{"compound": "W3MoO12", "space_group": "Pmm2", "system": "+3% uniaxial strain along [010]", "method": "HSE06", "calculated band-gap energy [eV]": 1.40}
{"compound": "ReNi2Zn", "space_group": "#47", "method": "optB88-vdW", "calculated band-gap energy [eV]": 0.00}
{"compound": "LiInO2", "space_group": "#194", "method": "HSE06", "calculated band-gap energy [eV]": 3.44, "experiment": "LiInO2 (I41/amd): optical gap 4.0 eV (from a Tauc plot, at an unstated temperature, by diffuse reflectance, on a powder)"}
{"compound": "MoSSe", "space_group": "P63mc", "method": "PBE0@PBE", "calculated band-gap energy [eV]": 1.79, "experiment": "MoSSe (Janus 1H monolayer, P3m1): optical gap 1.75 eV (monolayer, 77 K, photoluminescence)"}
{"compound": "Sr2ZrTiO6", "space_group": "#25", "system": "at 4 gigapascals", "method": "r²SCAN", "calculated band-gap energy [eV]": 2.78}
{"compound": "Mg6CdZnO8", "space_group": "#10", "system": "biaxially strained by +0.5% in the (010) plane", "method": "HSE06@PBE", "calculated band-gap energy [eV]": 4.34}
{"compound": "ordered Mg0.75Zn0.25O", "space_group": "#166", "system": "[11-20] axis strained uniaxially by +1%", "method": "r²SCANh", "calculated band-gap energy [eV]": 4.69}
{"compound": "Ni3SO6", "space_group": "#146", "system": "biaxially strained by +0.75% in the (0001) plane", "method": "HSE06", "remark": "not the ground state", "calculated band-gap energy [eV]": 3.01}
{"compound": "HgSbSe2", "space_group": "#156", "method": "AM05", "calculated band-gap energy [eV]": 0.00}
{"compound": "YScGaN3", "space_group": "#156", "method": "PBEsol", "calculated band-gap energy [eV]": 0.71}
{"compound": "SrSnHf2O6", "space_group": "#123", "method": "r²SCAN0", "calculated band-gap energy [eV]": 5.18}
{"compound": "ordered In0.8Ga0.2P", "space_group": "#44", "system": "[001] axis strained uniaxially by -2.4%", "method": "HSE06@PBE", "calculated band-gap energy [eV]": 1.38, "experiment": "unstrained In0.8Ga0.2P (alloy, F-43m): band gap 1.54 eV (single crystal, 300 K, direct, absorption)"}
{"compound": "ordered SrI0.25Br1.75", "space_group": "#8", "method": "AM05", "calculated band-gap energy [eV]": 4.35}
{"compound": "Li2HOCl", "space_group": "Pnma", "method": "PBE0@PBE", "calculated band-gap energy [eV]": 7.63}
{"compound": "TaC", "space_group": "#156", "method": "LDA", "calculated band-gap energy [eV]": 0.00}
{"compound": "Li3CuB4C4", "space_group": "#10", "method": "optB88-vdW", "calculated band-gap energy [eV]": 0.35}
{"compound": "Nb2AlC MAX phase", "space_group": "#194", "system": "at 12 gigapascals", "method": "r²SCAN", "calculated band-gap energy [eV]": 0.00, "experiment": "Nb2AlC (MAX phase, P63/mmc) at ambient pressure: band gap 0 eV (a metal, no gap)"}
{"compound": "ordered Hf0.5Ti0.5N", "space_group": "#59", "system": "at the lattice parameters of HfZrN2", "method": "vdW-DF-C09", "calculated band-gap energy [eV]": 0.00}
{"compound": "3C-SiC", "system": "[001] axis strained uniaxially by -0.5%", "method": "LDA", "calculated band-gap energy [eV]": 1.26, "experiment": "unstrained SiC (β, sphalerite, F-43m): band gap 2.3 eV (298 K)"}
{"compound": "Ti2ZrMoC4", "space_group": "C2/m", "system": "-1% biaxial strain in the (001) plane", "method": "rSCAN", "calculated band-gap energy [eV]": 0.00}
{"compound": "W3MoGe2Si6", "space_group": "#12", "system": "biaxially strained by -3% in the (100) plane", "method": "PBE", "calculated band-gap energy [eV]": 0.00}
{"compound": "monoclinic Ba2BiTaO6", "method": "HSE06", "calculated band-gap energy [eV]": 3.46, "experiment": "Ba2BiTaO6 (R-3): band gap 3.2 eV (film, 40 nm, optical absorption)"}
{"compound": "ZrPtSi", "space_group": "#216", "system": "biaxially strained by -0.5% in the (001) plane", "method": "LDA (VWN)", "calculated band-gap energy [eV]": 1.32}
{"compound": "Nb2CAs MAX phase", "system": "biaxially strained by -2.4% in the (0001) plane", "method": "WC", "calculated band-gap energy [eV]": 0.00, "experiment": "unstrained Nb2CAs (P63/mmc): band gap 0 eV (a metal, no gap)"}
{"compound": "TaNbAs2", "space_group": "Imm2", "system": "+0.5% biaxial strain in the (001) plane", "method": "r²SCAN", "calculated band-gap energy [eV]": 0.00}
{"compound": "cubic SrVO3", "space_group": "Pm-3m", "system": "spins alternating (111) planes", "method": "HSE06", "calculated band-gap energy [eV]": 0.00}
{"compound": "rock salt RbCl", "method": "LDA", "calculated band-gap energy [eV]": 4.85, "experiment": "band gap 8.2 eV (NaCl type)"}
{"compound": "ordered Hf0.5Zr0.5Si", "space_group": "#14", "system": "[001] axis strained uniaxially by +3%", "method": "PBEsol", "calculated band-gap energy [eV]": 0.00}
{"compound": "cubic perovskite SrSnO3", "method": "HSE06@PBE", "calculated band-gap energy [eV]": 3.17, "experiment": "SrSnO3 (Pnma): band gap 3.93 eV"}
{"compound": "Mn2CoNi", "space_group": "#47", "system": "at 8 gigapascals", "method": "PW91", "calculated band-gap energy [eV]": 0.00}
{"compound": "Ga4TeSeS2", "space_group": "#156", "method": "r²SCAN+D3(BJ)", "calculated band-gap energy [eV]": 0.81}
{"compound": "CdHgSTe", "space_group": "Pmm2", "method": "PBE+D4", "calculated band-gap energy [eV]": 0.00}